Compound	Space group	Case	Theory	Remark	Result	experiment
BiS3Sb3Te3	#6	-	HSE06 hybrid DFT	-	calculated band-gap energy 0.78 eV	-
CoIrSi2Sr2	#115	Ru dopant on an Ir site, 1 out of 4	AM05	-	N(E) within ~0.4 eV of EF 0.569 states/eV per atom	-
SrHfO3	Cmcm	-	HSE06 hybrid DFT	-	calculated maximum gap around the Fermi energy 5.598 eV; calculated HOMO-LUMO gap 5.598 eV	SrHfO3 (cubic perovskite, Pm-3m): band gap = 6.1 eV
Chevrel-phase AgMo6Se8	-	-	HSE06 hybrid DFT	-	N(E) within ~0.4 eV of EF 0.414 states/eV per atom	-
Co3Ti	#139	(100) surface, thickness t = 5.3 Å	WC	doubtful	electron work function 4.03 eV	-
SeTi	#62	-	DFT (PBEsol)	-	volume per atom 16.8 Å³/atom	volume = 17.56 Å³/atom (diffraction)
IrRu5	#189	(10-10) surface, thickness t = 16.2 Å	SCAN+rVV10	doubtful: it includes the strain energy of another functional's geometry	specific surface energy 4.11 J m-2	-
CuIrTi4	#123	(110) surface, thickness t = 4.2 Å	DFT-LDA	-	N(E) within ~0.2 eV of EF 1.718 states/eV per atom	-
B2Mn2Y	#139	neutral vacant Mn site, relative to the pure elements, supercell of 25 atoms	r2SCAN meta-GGA	-	defect formation energy 2.78 eV	-
BaBi2PdRh	#2	Si dopant on a Bi site (5-fold site), 1 out of 12	r2SCAN meta-GGA	-	N(E) within ~0.4 eV of EF 0.570 states/eV per atom	-
Ca4N2ClI	R-3m	C substituting for N, 1 in 8	PBEsol+D3	-	cell spin magnetic moment 1 μ_B; maximum spin magnetic moment on a single atom 0.689 μ_B	-
B6MoV2	#191	neutral vacant vanadium site, 54 atoms per supercell	DFT (PBEsol)	-	N(E) within ~0.4 eV of EF 0.400 states/eV per atom	-